Simulation summary

Q: What does r²SCAN-L give for IrBa3O6 (No. 225)?
A: The largest spin moment on one atom is 1.545 μB.

Q: What does PBEsol+DMFT give for ordered Hf0.5Ti0.5Br3 (No. 162)?
A: The largest lasting moment of a d shell in the paramagnet is 1.563 μB and the largest instantaneous moment of a d shell is 1.905 μB.

Q: What does SevenNet-l3i5 (machine-learned potential) give for FeMo4Hf5 (No. 123)?
A: The elastic constant C44 is 15.65 GPa, the Poisson's ratio (Hill average) is 0.434, the longitudinal speed of sound in a polycrystal is 4.068 km/s, the transverse speed of sound in a polycrystal is 1.387 km/s and the elastic Debye temperature is 179.7 K.

Task: estimate the MS-PBEl result for NiPtMoMn (No. 47) (remark: doubtful).
Answer: calculated band gap 0.0 eV

Task: estimate the r²SCAN result for GaCdSiN3 (No. 9) (on the lattice of ZnGaSiN3).
Answer: median energy of the optical transitions 9.112 eV

Task: estimate the GGA-PBEsol result for In4CdP4S (No. 160).
Answer: formation energy -0.3 eV/atom

Task: estimate the HSE result for Cs2CdClI3 (Immm).
Answer: lattice constant a 5.478 Å, lattice constant b 5.989 Å, lattice constant c 19.08 Å, density 4.215 g/cm³ and mean distance to the nearest neighbour 3.142 Å

Task: estimate the HSE12s result for CH4N2Se (No. 113).
Answer: calculated smallest direct gap 4.722 eV

Task: estimate the GW (G0W0 from r²SCAN) result for RbLiAg2Se2 (C2/m).
Answer: calculated smallest direct gap 3.752 eV

Q: What does HSE give for FeRuBa2Se6 (No. 225) (remark: doubtful: it includes the strain energy of another functional's geometry)?
A: The formation energy is -0.9 eV/atom.

Q: What does PET-OMat-S (machine-learned potential) give for ErPdSb (F-43m)?
A: The volume is 24 Å³/atom.

Task: estimate the vdW-DF2 result for KPrS2 (R-3m) (-1.6% biaxial strain in the (0001) plane).
Answer: spin polarisation near the Fermi level 100 % and largest spin moment on one atom 1.905 μB

Q: What does GGA-PBEsol give for PbGa3Ba4 (No. 25)?
A: The calculated band gap is 0.0 eV.

Q: What does r²SCAN give for Al2PtRhFe2Ti2 (No. 115) (remark: doubtful: it includes the strain energy of another functional's geometry)?
A: The formation energy is -0.7 eV/atom.

Task: estimate the rVV10 result for AgAuBi8 (C222) (remark: doubtful: it includes the strain energy of another functional's geometry).
Answer: formation energy 0.1 eV/atom

Task: estimate the rev-vdW-DF2 result for Mo2TiSe6 (No. 156).
Answer: volume 21 Å³/atom

Q: What does EAM (force field) give for Mo4Au (Fmmm)?
A: The lowest optical phonon at the zone centre (negative if imaginary) is 40.04 cm⁻¹.

Task: estimate the SOGGA result for ScBN2 (P21/m) (remark: doubtful: it includes the strain energy of another functional's geometry).
Answer: formation energy -0.6 eV/atom

Q: What does r²SCAN give for Na3SeO4F (I4/mcm)?
A: The volume is 13 Å³/atom.

Q: What does SevenNet-0 (machine-learned potential) give for okayamalite (Ca2B2SiO7)?
A: The volume is 10 Å³/atom.
As measured, it has a volume of 10.19 Å³/atom (diffraction).

Task: estimate the r²SCAN result for InBi (P4/nmm) (+4.5% biaxial strain in the (100) plane) (remark: without LO-TO splitting).
Answer: highest zone-center phonon frequency 133 cm-1

Task: estimate the HSE result for AlCsS2 (No. 15) (-1.5% uniaxial strain along [010]).
Answer: volume 32 Å³/atom

Q: What does GGA-PBEsol give for CaMnSb2 (P4/nmm) (+3% biaxial strain in the (001) plane, other dimensions held)?
A: The net magnetic moment is 0.0 μB/atom.

Task: estimate the r²SCAN+D3(BJ) result for GaSeS (No. 53).
Answer: calculated band gap 1.7 eV

Task: estimate the HSE result for N-diniobium pentoxide (No. 12) (+3% biaxial strain in the (100) plane, other dimensions held).
Answer: mean electron effective mass 0.73 m_e
Experiment gives Nb2O5 (α) an electron mass of 4 m_e (oxygen-deficient, n-type, Seebeck effect).

Task: estimate the GGA-PBEsol result for barium metatitanate (BaTiO3) (No. 38) (remark: doubtful).
Answer: hole mass (harmonic mean over directions) 1.196 m_e

Task: estimate the r²SCAN result for Zn2Ag2Pb3P4 (No. 164).
Answer: formation energy 0.0 eV/atom

Task: estimate the GGA-PBEsol result for ordered InP0.5Sb0.5 (No. 115) (at 6 GPa).
Answer: density of states within about 0.2 eV of the Fermi level 0.367 states/eV per atom and mean Fermi velocity 10.27 10⁵ m/s

Task: estimate the r²SCANh result for C2H6Cl5SeTa (Cmc21).
Answer: calculated band gap 3.2 eV

Task: estimate the TM result for VPt2S2Se4 (P-3m1) (spins alternating (0001) planes).
Answer: net magnetic moment 0.0 μB/atom

Task: estimate the MACE-MPA-0 (machine-learned potential) result for AlTiN2 (No. 51).
Answer: volume 11 Å³/atom

Q: What does r²SCAN+D3(BJ) give for InSbSSe2 (No. 156) (+1% uniaxial strain along [11-20], other dimensions held)?
A: The hole mass (harmonic mean over directions) is 0.553 m_e, the median energy of the optical transitions is 3.437 eV, the energy relative to the unstrained cell is 0.604 meV/atom and the uniaxial stress, positive in tension is 0.803 GPa.